Computed values

formula & space group & system & functional & result & lab value \\
\hline
K2SO4 & Pnma & - & HSE06+D3 & top Γ-point phonon frequency ν$_{max}$ with the long-range dipole-dipole (LO-TO) correction 1230 cm⁻¹ & - \\
α-BeBr$_{2}$ & - & - & MS2 & unit cell dimension a 5.971 angstrom; unit-cell parameter b 10.944 angstrom; unit-cell edge length c 5.586 angstrom & a = 5.569, b = 10.405, c = 5.543 Å (diffraction, on the paper's own axes) \\
KAsSe$_{2}$ & No. 9 & - & r²SCAN+D4 & formation energy from the elements -0.71 eV/atom & - \\
Al & Fm-3m & - & DFT (LDA) & mean atomic volume 15.8 Å^3/atom & volume 16.41 Å³/atom (diffraction) \\
NbBr5 & P-1 & - & r²SCANh & unit cell dimension a 6.721 angstrom; unit-cell parameter b 7.298 angstrom; unit-cell edge length c 9.852 angstrom; α 109.22 deg; lattice parameter β 90.97 deg; interaxial angle gamma 116.08 deg & - \\
chalcopyrite-type ZnGeP$_{2}$ & - & - & BLYP & static k value 15.4 & static permittivity 11.48 (chalcopyrite) \\
Mg$_{3}$Al$_{2}$Si$_{3}$O$_{12}$ garnet & - & - & rev-vdW-DF2 & K$_{0}$ 163 GPa & bulk modulus 171 GPa (pyrope, isothermal, XRD compression) \\
Co2MnSn & Fm-3m & - & DFT-PBE & formation energy from the elements -0.08 eV/atom & formation enthalpy -62.5 kJ/mol (give or take 0.029, at 298 K, by direct synthesis calorimetry) \\
Au$_{2}$HfAl & No. 225 & - & PET-OMATPES (a learned potential that was trained on r²SCAN), at its own relaxed structure and not DFT's & formation energy from the elements -0.54 eV/atom & - \\
TmAu$_{2}$ & No. 139 & - & DFT-PBEsol & mean atomic volume 19.5 Å^3/atom & volume 19.69 Å³/atom (diffraction) \\
Ag$_{2}$Nb(S$_{2}$)(P$_{2}$S$_{6}$) & No. 62 & - & DFT-PBEsol & unit cell dimension a 12.094 angstrom; unit-cell parameter b 26.263 angstrom; unit-cell edge length c 6.766 angstrom & a = 12.219, b = 26.372, c = 6.752 Å (diffraction, on the paper's own axes) \\
paratellurite (TeO$_{2}$) & - & - & r²SCAN, corrected for spin-orbit coupling & theoretical band gap 3.34 eV & optical gap 3.69 eV (from a Tauc plot for an indirect gap, at room temperature, by diffuse reflectance, on a powder) \\
CdI2-type MgI$_{2}$ & - & - & r²SCAN, corrected for spin-orbit coupling & formation energy from the elements -1.21 eV/atom & formation enthalpy -86 kcal/mol (298 K) \\
Tl3AsSe3 & R3m & - & LAK & effective isotropic shear modulus μ 3.94 GPa; polycrystalline elastic modulus E 11.0 GPa; ν$_{iso}$ 0.390; elastic constant C$_{11}$ 21.3 GPa; elastic constant C$_{12}$ 13.8 GPa; elastic constant C$_{13}$ 14.2 GPa & C11 33.9 GPa (acoustic velocity) \\
BaCuSF & No. 129 & - & r²SCAN+D4 & unit cell dimension a 4.077 angstrom; unit-cell edge length c 9.040 angstrom & a = 4.123, c = 9.033 Å \\
zinc-blende GaAs & - & - & revPBE & elastic constant C$_{33}$ 94.2 GPa; elastic constant C$_{44}$ 49.4 GPa; elastic constant C$_{66}$ 49.4 GPa & C44 59.4 GPa (zinc blende, 300 K) \\
K$_{2}$B$_{4}$O$_{7}$ & No. 2 & - & SCAN & unit cell dimension a 6.478 angstrom; unit-cell parameter b 9.548 angstrom; unit-cell edge length c 10.369 angstrom; α 89.36 deg; lattice parameter β 77.29 deg; interaxial angle gamma 78.73 deg & - \\
Sr2SnSe5 & P21212 & on the r2SCAN+rVV10 structure & G0W0@r²SCAN & theoretical E$_{g}$^dir 2.09 eV & - \\
Na2Ta4O11 & R-3c & - & vdW-DF-cx & formation energy from the elements -2.84 eV/atom & - \\
NbN & No. 225 & - & rVV10 & unit cell dimension a 4.462 angstrom & a = 4.42 Å (rock salt) \\
Li$_{2}$B$_{4}$O$_{7}$ & No. 110 & - & r²SCAN+rVV10, Reuss's bound, as under hydrostatic pressure & K$_{0}$ 42 GPa & - \\
rock-salt TbN & - & - & rVV10 & effective isotropic shear modulus μ 119 GPa; polycrystalline elastic modulus E 286 GPa; ν$_{iso}$ 0.200; elastic constant C$_{11}$ 325 GPa; elastic constant C$_{12}$ 76.5 GPa; elastic constant C$_{13}$ 76.5 GPa & - \\
γ-Si$_{3}$N$_{4}$ & No. 227 & with r2SCAN cell and atomic positions & an optimally tuned hybrid & theoretical E$_{g}$^dir 5.44 eV & band gap 4.8 eV (c (cubic)) \\
VCo$_{3}$ & No. 194 & - & DFT (LDA) & mean atomic volume 10.1 Å^3/atom & VCo3 (P6/mmm): volume 11.21 Å³/atom (diffraction) \\